Computed values

DFT (LDA) run on trigonal ZnGeF6 [P-31c, trigonal] finished: calculated band gap = 4.43 eV
DFT-PBEsol run on monoclinic Bi2InO4F [C2/m, monoclinic], (001) in-plane biaxial strain of +0.8% finished: median energy of the optical transitions = 6.014 eV, energy relative to the unstrained cell = 0.683 meV/atom, mean in-plane stress, positive in tension = 1.435 GPa
DFT-HSE06 run on rhombohedral RbK4AuAs2 [R-3m, rhombohedral] finished: volume = 33.1 Å³/atom
HISS+SOC run on orthorhombic LaPdSi2 [Cmcm, orthorhombic] finished: volume = 19.4 Å³/atom
DFT-r2SCAN run on Zr3TiCo4Ge4 [Pm], +2.4% uniaxial strain along [100] finished: density of states within about 0.4 eV of the Fermi level = 0.675 states/eV per atom, energy relative to the unstrained cell = 5.238 meV/atom, uniaxial stress, positive in tension = 4.752 GPa
r2SCAN+D3(BJ)-ATM run on C2H6N10S2 [P-1], at 4.5 GPa finished: calculated band gap = 2.10 eV
WC run on tetragonal FeCo3Al2 [P4/mmm, tetragonal] finished: volume = 11.3 Å³/atom
r2SCANh run on cubic Ag2HfSO6 [Fm-3m, cubic] finished: calculated smallest direct gap = 3.950 eV
DFT-r2SCAN run on triclinic W3OsS4 [P-1, triclinic] finished: density = 11.21 g/cm³, mean distance to the nearest neighbour = 2.363 Å, lattice constant a = 6.356 Å, lattice constant b = 6.409 Å, lattice constant c = 6.498 Å, mean distance from the Os site to its 6 nearest neighbours = 2.458 Å
DFT-r2SCAN run on orthorhombic Y4CuAuZn2 [Pmm2, orthorhombic], in the unit cell of Y4CdAuZn2 finished: mean distance to the nearest neighbour = 3.090 Å, mean distance from the Cu site to its 14 nearest neighbours = 3.326 Å
vdW-DF-C09 run on orthorhombic Ta6V2Pd [Immm, orthorhombic] finished: calculated band gap = 0.00 eV
MS2 run on cubic TiTcNiAl [F-43m, cubic] finished: volume = 13.4 Å³/atom
DFT-HSE06 run on monoclinic Ba2Cd4Si3GeO14 [Pm, monoclinic] finished: calculated band gap = 4.11 eV
DFT-HSE06 run on Fe5Hg [Cmmm] finished: volume = 14.0 Å³/atom
MACE-MPA-0 (machine-learned potential) run on orthorhombic ZrTaTi6 [Amm2, orthorhombic] finished: lowest optical phonon at the zone centre (negative if imaginary) = 45.79 cm⁻¹
DFT-r2SCAN run on orthorhombic CoPt3 [Cmmm, orthorhombic] finished: magnetic moment = 0.79 μB/atom [lab value: Co0.25Pt0.75 (Pm-3m): saturation moment per atom 0.7 μB]
DFT-HSE06 run on trigonal Nb3TiB2Sn2 [P3m1, trigonal], in the unit cell of Nb3TiC2Sn2 finished: density of states within about 0.2 eV of the Fermi level = 0.371 states/eV per atom
DFT-HSE06 run on hexagonal Ti3Te4 [P63/m, hexagonal] finished: calculated band gap = 0.00 eV
DFT-r2SCAN run on tetragonal BaAuZn2Pb [I4mm, tetragonal] finished: bulk modulus = 54 GPa
DFT-r2SCAN run on orthorhombic TiNb6Ge [Amm2, orthorhombic] finished: volume = 17.5 Å³/atom
DFT-PBEsol run on tetragonal UAg2Si2 [P4/nmm, tetragonal] finished: formation energy = 0.09 eV/atom
DFT-PBEsol run on trigonal SrCuTeO6 [P-31c, trigonal] finished: volume = 13.5 Å³/atom
HISS run on orthorhombic NbZr2Ru4Ge2Si2 [Immm, orthorhombic] finished: density of states within about 0.4 eV of the Fermi level = 0.286 states/eV per atom
TASK run on hexagonal Sc3As2Bi [P63/mmc, hexagonal] finished: density of states within about 0.4 eV of the Fermi level = 0.242 states/eV per atom